Simulation summary

In₅Ga₂As₂Sb₅ (Cm, #8), indium-site magnesium (Mg_In) (site 3 of 5), 1 out of 15 / r2SCAN / electronic density of states near the Fermi level (within about 0.4 eV): 0.134 states/eV per atom
Cu₂SnS₃ (dicopper tin trisulfide) (Imm2, #44), (010) surface, 11.4-Å-thick slab / HSEsol (remark: doubtful: this k-mesh is coarse for a metal) / ionization energy: 5.4 eV [observed: Cu2SnS3 (Cc): ionisation energy 5.18 eV (powder, photoemission yield spectroscopy)]
Hf₆C₃N₂O (C2/m, #12), (100) surface, 13.7-Å-thick slab / HSE06 / computed band gap: 0.0 eV
Ba₂IrPtGe (P4/nmm, #129) / PET-MAD-S 1.6 (machine-learned potential) / heat of formation: -0.7 eV/atom
Al₂Si₂O₇ (P2₁/c, #14), (010) surface, 14.0-Å-thick slab / HSE06 / ionization energy: 9.0 eV
4H-tin disulfide, tin-site rhodium (Rh_Sn), 1 out of 8 / MACE-MPA-0 (machine-learned potential) (remark: doubtful: it includes the strain energy of another functional's geometry) / substitution energy E_sub: 0.3 eV
Rh₂ZnGe (P4/mmm, #123), rhodium-site iridium (Ir_Rh), 1 out of 16 / r2SCAN+rVV10 / substitution energy E_sub: 0.6 eV
Ta₃NbMoS₁₀ (R3m, #160), neutral sulfur-site vacancy (V_S) (site 6 of 10), supercell of 45 atoms / r2SCAN+D3(BJ) / average displacement of first-nearest-neighbor atoms away from the defect site: 0.218 Å / maximum atomic displacement in the host lattice: 0.549 Å
cubic lithium sulfide, (110) surface, 16.1-Å-thick slab / PBEsol+D3(BJ) / ionization energy: 5.4 eV
Ga₅P₃Se₃ (Pm, #6), selenium-site tellurium (Te_Se) (2-fold site), 1 out of 9 / MACE-MPA-0 (machine-learned potential) / substitution energy E_sub: 0.5 eV
Ni₈Al (I4/mmm, #139) / HSE06 / magnetization M: 0.6 Bohr magnetons per atom
ordered chalcopyrite zinc tin phosphide, phosphorus-site silicon (Si_P), 1 out of 16 / N12 (remark: doubtful) / net spin magnetization integrated over the cell: 0.167 μ_B / maximum site-projected spin moment: 0.027 μ_B